{"compound": "Rh-In compound Rh3In4", "space_group": "R-3m", "method": "SCAN+rVV10", "remark": "doubtful: it includes the strain energy of another functional's geometry", "formation energy from the elements [eV per atom]": -0.46}
{"compound": "In2GeSTe2", "space_group": "P3m1", "system": "(11-20) surface, 8.3 Å film", "method": "DFT-HSE06", "vacuum work function [eV]": 4.71}
{"compound": "ordered In0.2Ga0.6Al0.2N", "space_group": "Imm2", "system": "neutral Al vacancy (V_Al), 50-atom cell", "method": "DFT-HSE06", "theoretical energy separation between the highest filled and lowest empty states [eV]": 0.771, "net μ_spin per cell [μ_B]": 3, "highest spin moment of any atom [μ_B]": 0.620}
{"compound": "aluminum zirconium carbide (Al4Zr2C5)", "space_group": "R-3m", "system": "Mo on the Zr site (Mo_Zr), 1 in 6", "method": "DFT-r2SCAN", "electronic density of states near the Fermi level (within about 0.4 eV) [states/eV per atom]": 0.187}
{"compound": "barium zinc germanide (BaZnGe)", "space_group": "Cmcm", "method": "SevenNet-0 (machine-learned potential)", "atomic volume [A^3/atom]": 28.4, "experimental value": "BaZnGe (P63/mmc): volume = 27.68 Å³/atom (diffraction)"}
{"compound": "lutetium zirconium oxide (Lu2Zr2O7)", "space_group": "C2/m", "system": "(110) facet, 5.4 Å film", "method": "DFT-HSE06", "ionization potential [eV]": 7.50}
{"compound": "CdMg2S2Se", "space_group": "Cmc21", "system": "Be on the Mg site (Be_Mg), 1 in 12", "method": "DFT-PBEsol", "energy of substitution [eV]": 1.08}
{"compound": "YbPdZn", "space_group": "Pnma", "method": "DFT-PBEsol", "atomic volume [A^3/atom]": 18.8}
{"compound": "Heusler Co2GaTa(110) slab", "system": "8.3 Å film", "method": "DFT-HSE06", "electronic density of states near the Fermi level (within about 0.2 eV) [states/eV per atom]": 0.267, "spin polarization near EF [%]": 59.70, "highest spin moment of any atom [μ_B]": 1.506}
{"compound": "Ir-Fe-Ni compound Ir3Fe3Ni", "space_group": "Cmcm", "method": "DFT-PBEsol", "remark": "not the ground state", "mean Fe–neighbor distance (12 nearest neighbors) [angstrom]": 2.567}
{"compound": "FeMoCo16", "space_group": "C2/m", "method": "BEEF-vdW", "remark": "doubtful", "theoretical Eg [eV]": 0.00}
{"compound": "Nb-In compound Nb5In", "space_group": "P4/mmm", "system": "(101) facet, 9.6 Å film", "method": "r2SCAN+SOC", "electronic density of states near the Fermi level (within about 0.2 eV) [states/eV per atom]": 0.758}
{"compound": "MgLa3Al2", "space_group": "P4/mmm", "system": "(110) surface, 7.9 Å film", "method": "mBEEF", "electronic density of states near the Fermi level (within about 0.2 eV) [states/eV per atom]": 1.044}
{"compound": "ordered Ta0.2Nb0.8Mn(101) slab", "space_group": "P4/mmm", "system": "11.9 Å film", "method": "DFT-HSE06", "remark": "doubtful: it includes the strain energy of another functional's geometry", "E_surf [J m-2]": 3.65}
{"compound": "NiAs-type AlP(11-20) slab", "space_group": "P63/mmc", "system": "7.2 Å film", "method": "OFR2", "vacuum work function [eV]": 5.65}
{"compound": "AsCu3Se4", "space_group": "I-42m", "system": "P on the Cu site (P_Cu) (site 2 of 2), 1 in 12", "method": "DFT-HSE06", "energy of substitution [eV]": 2.78}
{"compound": "Y-Ir compound Y5Ir3", "space_group": "P63/mcm", "system": "Ta on the Y site (Ta_Y) (14-fold site), 1 in 20", "method": "MACE-MPA-0 (machine-learned potential)", "energy of substitution [eV]": 0.84}
{"compound": "Co-Zn-Sn compound CoZnSn", "system": "(100) film, about 10 Å thick (on the ordered crystal's own axes), with Mn for the outermost Co", "method": "DFT-HSE06", "remark": "doubtful: the cells may be in different spin or electronic states, so their differences needn't come from the stated change", "net magnetic moment μ [μ_B/atom]": 0.78}
{"compound": "MgHgZnTe3", "space_group": "Cm", "system": "(010) surface, 6.7 Å film", "method": "PBEsol+D3", "theoretical minimum direct band gap [eV]": 1.604}
{"compound": "Zr5Te4", "space_group": "I4/m", "system": "(101) surface, 7.2 Å film", "method": "DFT-HSE06", "vacuum work function [eV]": 3.65}
{"compound": "PtSe3TaTe", "space_group": "Cm", "system": "sheet, 2 layers", "method": "rev-vdW-DF2", "theoretical Eg [eV]": 0.00}
{"compound": "monoclinic AlNbO4", "system": "Ru on the Nb site (Ru_Nb), 1 in 6", "method": "optB86b-vdW", "remark": "doubtful", "theoretical largest energy gap near the Fermi level [eV]": 0.805}
{"compound": "wolframite-type NiMoO4", "space_group": "P2/c", "system": "Cu substituting for Ni, 1 in 4", "method": "DFT (LDA)", "remark": "not the ground state", "net μ_spin per cell [μ_B]": 5, "highest spin moment of any atom [μ_B]": 1.369}
{"compound": "antiperovskite Co4N", "system": "Fe on the Co site (Fe_Co) (12-fold site), 1 in 32", "method": "DFT-HSE06", "net μ_spin per cell [μ_B]": 57.58, "highest spin moment of any atom [μ_B]": 3.444}
{"compound": "molybdenum phosphide (MoP)", "space_group": "P3m1", "system": "Pb on the Mo site (Pb_Mo), 1 in 18", "method": "DFT-r2SCAN", "lattice parameter a [angstrom]": 3.278, "cell length c [angstrom]": 3.205, "mean dopant–neighbour distance over the 6 closest atoms [angstrom]": 2.660, "volume change per atom [%]": 3.457}
{"compound": "Rh-Pt-Al compound RhPtAl2", "space_group": "Cmmm", "system": "neutral Al vacancy (V_Al), 32-atom cell", "method": "DFT-r2SCAN", "average outward displacement of the defect's nearest neighbors [angstrom]": -0.012, "maximum change in position of a host atom [angstrom]": 0.103}
{"compound": "ordered InP0.6Sb0.4", "space_group": "Imm2", "method": "DFT-HSE06", "theoretical Eg [eV]": 0.24}
{"compound": "Ta-Cr-Ru compound Ta2CrRu", "space_group": "Fm-3m", "method": "rev-vdW-DF2", "electronic density of states near the Fermi level (within about 0.4 eV) [states/eV per atom]": 0.434}
{"compound": "Ni2AuZn", "space_group": "Pmmn", "system": "(100) surface, 6.4 Å film", "method": "GAM", "electronic density of states near the Fermi level (within about 0.2 eV) [states/eV per atom]": 1.030}
{"compound": "CaMnCl6", "space_group": "C2", "system": "neutral Cl vacancy (site 2 of 3), 32-atom cell", "method": "rVV10", "net μ_spin per cell [μ_B]": 13, "highest spin moment of any atom [μ_B]": 3.481}
{"compound": "ClO3SeTb", "space_group": "Pnma", "method": "DFT-r2SCAN", "formation energy from the elements [eV per atom]": -2.22}
{"compound": "MoVSn2S8", "space_group": "P3m1", "system": "Te substituting for S (site 2 of 8), 1 in 32", "method": "HSE06+D3(BJ)", "electronic density of states near the Fermi level (within about 0.4 eV) [states/eV per atom]": 0.097, "net μ_spin per cell [μ_B]": 4.091, "highest spin moment of any atom [μ_B]": 1.258}